PET-OMat-S (machine-learned potential) run on Au3 Co3 Fe2 [No. 99] finished: K0 = 151 GPa
PET-OMat-S (machine-learned potential) run on YCrAsS [P4/nmm] (remark: doubtful: it relaxed to a cell whose proportions differ from the given one's by over 8%) finished: K0 = 42 GPa
GGA-PBE run on chalcopyrite silver gallium telluride finished: K0 = 43 GPa [experimental value: bulk modulus 41.21 GPa (powder)]
GGA-PBE run on O2 Pb1 Se1 Zr1 [No. 123] finished: K0 = 101 GPa
GGA-PBE run on Br1 Na2 P1 Rb2 [No. 99] finished: K0 = 14 GPa
MACE-MPA-0 (machine-learned potential) run on Co1 Pt2 Ru1 Si8 [No. 99] finished: K0 = 148 GPa
PET-MAD-S 1.6 (machine-learned potential) run on FeAs2 [Pnnm], on the lattice of RuAs2 finished: K0 = 97 GPa
PET-MAD-S 1.6 (machine-learned potential) run on S1 Se3 Sn6 Te2 [No. 12] finished: K0 = 44 GPa
PET-OMat-S (machine-learned potential) run on Sn3GeSi [R3m] finished: K0 = 44 GPa
MACE-MPA-0 (machine-learned potential) run on As3 Ga1 In3 N1 [No. 25] finished: K0 = 64 GPa
SevenNet-l3i5 (machine-learned potential) run on O6 Pb2 Sn1 Ti1 [No. 123] finished: K0 = 156 GPa
PET-OMat-S (machine-learned potential) run on HfZr2CN2 [C2/m] finished: K0 = 233 GPa
PET-OMAD-S (machine-learned potential) run on Ag1 Mo2 Pt1 [No. 25] finished: K0 = 242 GPa
GGA-PBE run on B1 barium oxide finished: K0 = 70 GPa [experimental value: bulk modulus 73.97 GPa (rock salt, 296 K, adiabatic, Hill average of single-crystal constants, ultrasonic pulse)]
SevenNet-0 (machine-learned potential) run on Ru3Co2Al5 [P2/m] finished: K0 = 184 GPa
GGA-PBEsol run on Ge1 O8 Si1 Sn1 Ti1 [No. 44] finished: K0 = 232 GPa
MACE-MPA-0 (machine-learned potential) run on Ca1 O8 Pb1 Pt3 [No. 160] finished: K0 = 107 GPa
GGA-PBEsol run on indium(I) iodide [No. 63] finished: K0 = 21 GPa
GGA-PBEsol run on ordered Sc0.25In0.25Al0.5N [No. 82] finished: K0 = 168 GPa
SevenNet-0 (machine-learned potential) run on LiTlF4 [R-3m] finished: K0 = 59 GPa
SevenNet-l3i5 (machine-learned potential) run on Mn2 Ni1 Se4 [No. 227] finished: K0 = 18 GPa
GGA-PBEsol run on ordered Sc0.5In0.5N [No. 123] finished: K0 = 194 GPa
GGA-PBE run on C1 N1 Ti2 [No. 123] finished: K0 = 266 GPa
PET-OMat-S (machine-learned potential) run on MnTe2 [Pa-3], on the lattice of RuTe2 finished: K0 = 45 GPa [experimental value: unstrained MnTe2 (pyrite, Pa-3): bulk modulus 32.4 GPa]